## Zr5Sn2C3 [R-3m], on the lattice of Zr5Zn2C3
r2SCAN+SOC results
density of states within about 0.2 eV of the Fermi level: 0.264 states/eV per atom

## ScRhGe [P-62m], +1.6% uniaxial strain along [11-20], other dimensions held
DFT (r2SCAN) results
density of states within about 0.2 eV of the Fermi level: 0.379 states/eV per atom
energy relative to the unstrained cell: 3.345 meV/atom
uniaxial stress, positive in tension: 3.939 GPa

## rhombohedral HgP₂ [R3m]
rev-vdW-DF2 results
elastic constant C33: 31.82 GPa
elastic constant C44: 3.69 GPa
Poisson's ratio (Hill average): 0.275
hole mass (harmonic mean over directions): 0.365 m_e

## orthorhombic In₄AlP₄Sb [Imm2]
WC results
calculated smallest direct gap: 0.267 eV

## tetragonal MnFe₂Pt₂Ni [P4/mmm]
AM05 results
remark: not the ground state
volume: 13 Å³ per atom

## triclinic C₉H₈INO₂S [P1̄], at a pressure of 3 GPa
PET-MAD-S 1.6+D3(BJ) (machine-learned potential) results
volume: 10 Å³ per atom
experiment: C9H8INO2S (P-1) at ambient pressure: volume = 12.69 Å³/atom (298 K, diffraction)

## La2Cu2O5 [Pbam], +1.2% biaxial strain in the (001) plane
hybrid DFT (HSE06) results
density of states within about 0.4 eV of the Fermi level: 0.178 states/eV per atom
energy relative to the unstrained cell: 2.540 meV/atom
mean in-plane stress, positive in tension: 2.681 GPa

## NiCu2Al4 [Cmmm]
AM05 results
density of states within about 0.2 eV of the Fermi level: 0.194 states/eV per atom

## rhombohedral BaPdLiGa [R3m]
SevenNet-0 (machine-learned potential) results
elastic constant C44: 11.08 GPa
Poisson's ratio (Hill average): 0.355
longitudinal speed of sound in a polycrystal: 3.208 km/s
transverse speed of sound in a polycrystal: 1.519 km/s
elastic Debye temperature: 175.1 K

## Ni3Ag3Ga2 [Pmmm], on the lattice of Ni3Cu3Ga2
DFT-PBEsol results
elastic Debye temperature: 438.5 K

## CuAgN2C2O2 [P-1], P-1 order with 0% unlike pairs
r2SCAN+D3(BJ) results
remark: doubtful
energy relative to the C2/m order: 59.61 meV/atom

## monoclinic AgHg₂InSe₂S₂ [Pc]
DFT (r2SCAN) results
volume: 27 Å³ per atom

## monoclinic MgAlInS₂Te₂ [C2], constrained to the CdAlInS₂Te₂ lattice
DFT (r2SCAN) results
calculated smallest direct gap: 1.914 eV

## tetragonal CsTlSe [P4/nmm]
SCAN results
onset of strong absorption (10 per μm): 2.637 eV
reflectance at 589 nm: 24.76 %
refractive index at 589 nm: 2.955
extinction coefficient at 589 nm: 0.262
refractive index at 193 nm: 1.212
extinction coefficient at 193 nm: 0.795

## trigonal Zn₃Hg₃S₄Te₂ [P3m1]
DFT-PBEsol results
formation energy: -0.3 eV per atom

## monoclinic Cs₂Cu₂Cd₂Se₃S [Cm], uniaxial strain ∥ [100]: +1.5%
vdW-DF-C09 results
calculated band gap: 1.7 eV

## CoPt4 [I4/mmm], +1.6% biaxial strain in the (001) plane, other dimensions held
MACE-MPA-0 (machine-learned potential) results
energy relative to the unstrained cell: 12.66 meV/atom
mean in-plane stress, positive in tension: 8.127 GPa

## rhombohedral Ta₂W₃Ti₂ [R3̄m]
HISS results
density of states within about 0.2 eV of the Fermi level: 0.845 states/eV per atom

## tetragonal Sc₃Zn₂In [P4/mmm]
PET-OMat-S (machine-learned potential) results
elastic constant C44: 64.46 GPa
Poisson's ratio (Hill average): 0.275
longitudinal speed of sound in a polycrystal: 4.810 km/s
transverse speed of sound in a polycrystal: 2.679 km/s
elastic Debye temperature: 326.8 K

## orthorhombic C₂Cl₂FNS [P2₁2₁2₁], biaxially strained by +1.2% in the (001) plane
HSEsol results
calculated smallest direct gap: 5.175 eV

## tetragonal WCo₃Ni₄ [I4/mmm]
EAM (force field) results
volume: 11 Å³ per atom

## cubic FeNiSn [F4̄3m]
MS-PBEl results
formation energy: 0.0 eV per atom

## trigonal NiAgPd₂In₂ [P3m1], constrained to the NiAgCu₂In₂ lattice
PET-OMat-S (machine-learned potential) results
elastic constant C11: 238.4 GPa
elastic constant C12: 139.2 GPa
elastic constant C13: 106.6 GPa
elastic constant C33: 272.5 GPa
elastic constant C44: 18.51 GPa

## trigonal VMo₃Se₇Te [P3m1]
r2SCAN+D3(BJ) results
density of states within about 0.4 eV of the Fermi level: 0.162 states/eV per atom
spin polarisation near the Fermi level: -12.91 %
largest spin moment on one atom: 1.111 μB